Computed values

Within DFT (LDA), the (010) FeTaP surface in Pnma (3.5 Å thick film) (remark: doubtful) is found to have a surface energy of 3.10 J m⁻².
An antimony atom occupying a cadmium lattice site in Zn3Cd2MgO6 in C2 (Sb doping level: 25%) was studied in DFT-PBE (remark: doubtful), where its unit cell dimension a equals 10.77 angstrom.
Within DFT (r2SCAN), Cr3Nb2TaN6 in P31m is found to have a mass density of 7.034 g cm⁻³, a mean NN distance of 1.938 angstrom, a unit cell dimension a of 5.460 angstrom, a cell parameter along the c axis of 5.548 angstrom, a mean separation ⟨d⟩ between niobium and its 4 closest neighbors of 2.096 angstrom and a mean separation ⟨d⟩ between tantalum and its 4 closest neighbors of 2.055 angstrom.
Within DFT-PBEsol, a (11-20)-oriented film of BiMg (about 9 Å thick, with lead in place of the outermost magnesium) is found to have a D(E) averaged from about 0.2 eV below to about 0.2 eV above E_F of 0.471 states/eV per atom.
the (001) orthorhombic platinum silicide surface in Pnma (15.0 Å thick film) was studied in DFT-PBE, where its surface energy equals 1.45 J m⁻².
ZnHgMg2Se4 in Cm was studied in SevenNet-l3i5+D3(BJ) (machine-learned potential), where its formation energy from the elements equals -0.79 eV atom⁻¹.
Within rev-vdW-DF2, a neutral vacant nitrogen site in rocksalt hafnium mononitride (calculated in a cell of 32 atoms) is found to have a D(E) averaged from about 0.4 eV below to about 0.4 eV above E_F of 0.314 states/eV per atom.
Within PET-OMat-S (machine-learned potential), a neutral vacant silicon site (site 4 of 7) in ordered Sn0.125Si0.875C in Pm (relative to the pure elements, supercell of 32 atoms) is found to have a formation energy E_f of 7.01 eV.
Within DFT-PBEsol, the (100) surface of La4N3H3 in P2/m (6.0 Å film) is found to have a surface energy of 0.78 J m⁻².
Within DFT (r2SCAN), an antimony atom occupying an arsenic lattice site (next to 2 Hf and 4 Mo) in MoHfAs2 in Imm2 (site fraction 1/18) (remark: doubtful: it includes the strain energy of another functional's geometry) is found to have a ΔE_sub of 1.09 eV.
the (100) MoTa surface in Cmmm (8.1 Å thick film) was studied in DFT-PBE, where its D(E) averaged from about 0.2 eV below to about 0.2 eV above E_F equals 1.158 states/eV per atom.
Within hybrid DFT (HSE06), a two-dimensional crystal of Bi4Sb2Se6Te3 is found to have a calculated E_g of 1.32 eV.
The (100) surface of alpha-As2Te3 in C2/m (20.9 Å film) was studied in HSE06@PBE, where its ionization potential (IP) equals 5.05 eV.
the (0001) hexagonal lanthana surface in P-3m1 (12.1 Å thick film) was studied in HSE06@PBE, where its calculated minimum direct energy gap equals 5.830 eV. Measurements on La2O3 (C-form, Ia-3) find an optical gap of 5.6 eV (film, onset of strong absorption, UV absorption edge).
Within DFT-PBEsol, a (11-20) film of Ta2BP (about 8 Å thick (on the ordered crystal's own axes), with Al for the outermost B) is found to have a mean NN distance of 2.316 angstrom, a thickness t measured between outermost atomic centres of 8.117 angstrom and a nearest-neighbour separation between a substitutional atom and the host film of 2.702 angstrom.
rocksalt indium(III) nitride was studied in revPBE+D3(BJ), where its formation energy from the elements equals 0.18 eV atom⁻¹. As measured, InN (wurtzite, P63mc) has a formation enthalpy of -21 kJ/mol (298 K).
Se substituting for S (site 1 of 4) in Ba2SnS4 in P21/c (1 in 16) was studied in DFT-PBE, where its unit cell dimension a equals 8.620 angstrom, its b lattice parameter equals 8.784 angstrom, its cell parameter along the c axis equals 12.11 angstrom, its average nearest-neighbor distance at the doped site equals 2.562 angstrom and its change in average atomic volume equals 0.671 %.
Within PBE0@PBE, the (110) beta-yttrium pyrosilicate surface in C2/m (16.3 Å thick film) is found to have a calculated E_g of 6.66 eV.
ZrHfGe2O8 in I-4 was studied in DFT-PBE, where its formation energy from the elements equals -2.53 eV atom⁻¹.
Within optB88-vdW, the (0001) alpha-rhodium sesquioxide surface (6.9 Å thick film) is found to have a conduction band minimum below the vacuum level of 4.79 eV.
Within DFT-PBEsol, In substituting for W (site 2 of 2) in NbW2MoSe8 in P3m1 (1 in 8) (remark: doubtful: it includes the strain energy of another functional's geometry) is found to have a ΔE_sub of 4.19 eV.
Within DFT-PBE, GeHf5N8 in Pm is found to have a mean separation ⟨d⟩ between hafnium and its 4 closest neighbors of 2.069 angstrom.
Ca substituting for Lu in YLuO3 in P-3m1 (1 in 6) was studied in DFT-PBEsol, where its unit cell dimension a equals 3.604 angstrom, its cell parameter along the c axis equals 11.44 angstrom, its ⟨d_NN⟩ (dopant site, 7-fold coordination) equals 2.428 angstrom and its change in average atomic volume equals 1.325 %.
A fluorine atom occupying an oxygen lattice site (1-fold site) in SnTi2PbO6 in P4mm (F doping level: 8.33%) was studied in HSEsol, where its calculated largest energy gap near the Fermi level equals 1.191 eV, its calculated electronic gap between occupied and empty levels equals 0.623 eV, its net spin magnetization integrated over the cell equals 0.999 μ_B and its maximum local spin moment equals 0.833 μ_B.
A two-dimensional crystal of FeMnSSe in Pmm2 (1-layer slab) was studied in HSEsol, where its calculated E_g equals 0.00 eV.
A two-dimensional crystal of CuSr2O2I2 in I4/mmm (1-layer slab) was studied in MACE-MPA-0 (machine-learned potential) (remark: doubtful: it includes the strain energy of another functional's geometry), where its formation energy from the elements equals -1.89 eV atom⁻¹.
orthorhombic lanthanum scandate in Pnma was studied in DFT-PBE, where its calculated E_g equals 4.18 eV. In experiments on it, the band gap is 6.0 eV (onset of optical conductivity).
the (111) actinium dihydride surface in Fm-3m (10.1 Å thick film) was studied in LDA+SOC, where its D(E) averaged from about 0.2 eV below to about 0.2 eV above E_F equals 0.214 states/eV per atom.
A chlorine atom occupying a sulfur lattice site (site 3 of 5) in Mo3TaS5Se3 in Pm (Cl doping level: 20%) was studied in PBE+D3(BJ), where its unit cell dimension a equals 5.576 angstrom, its b lattice parameter equals 3.220 angstrom, its cell parameter along the c axis equals 12.41 angstrom, its ⟨d_NN⟩ (dopant site, 3-fold coordination) equals 2.487 angstrom and its change in average atomic volume equals 0.354 %.
Mo3WS5Se3 in Pm was studied in PBE+D3(BJ), where its mean separation ⟨d⟩ between molybdenum and its 6 closest neighbors equals 2.450 angstrom.
Within DFT (r2SCAN), MnLi2Na4Cl8 in I4/mmm is found to have a maximum local spin moment of 4.455 μ_B.
Sn4Co8VTi3 in Pm-3m was studied in DFT-PBEsol, where its D(E) averaged from about 0.4 eV below to about 0.4 eV above E_F equals 0.768 states/eV per atom, its spin polarisation near the Fermi level equals -5.15 %, its maximum local spin moment equals 1.027 μ_B and its ΔH_mix relative to VCo2Sn (Fm-3m) and TiCo2Sn (Fm-3m) equals -1.907 meV/atom.